DFT results

PET-OMat-S (machine-learned potential) predicts that Cr2NiSe4 (Fd-3m) has a volume of 19.5 Å³/atom.
PET-OMat-S+D3(BJ) (machine-learned potential) gives InAl2Sc9N12 (C2/m) a volume of 10.9 Å³/atom.
DFT (PBE) gives Zn3Se2S (Imm2) a volume of 22.4 Å³/atom.
PBE+D3(BJ) gives CuAu-ordered In0.5Ga0.5Sb a volume of 32.4 Å³/atom.
In the lab, CuTi (P4/nmm) shows a volume of 14.22 Å³/atom (diffraction). DFT (PBE) gives B11 CuTi a volume of 14.4 Å³/atom.
RPBE gives B2 CoAl (Pm-3m) a volume of 11.9 Å³/atom.
SevenNet-l3i5 (machine-learned potential) predicts that ordered Mg0.25Zn0.75Cl2 (P1) has a volume of 30.6 Å³/atom.
GFN1-xTB (tight binding) gives ordered Si0.375Ge0.625 (P-43m) a volume of 23.4 Å³/atom.
When CdTe (F-43m) is measured, the volume is 34.01 Å³/atom (diffraction). DFT (r2SCAN) predicts that zinc-blende CdTe (F-43m) has a volume of 35.3 Å³/atom.
PET-OMat-S (machine-learned potential) gives CuPt-ordered GaAs0.5Sb0.5 (R3m) a volume of 26.9 Å³/atom.
DFT (PBE) gives TiHf2SiO8 (I-4m2) a volume of 11.6 Å³/atom.
EAM (force field) predicts that Al3Cu2 (P-3m1) has a volume of 13.7 Å³/atom.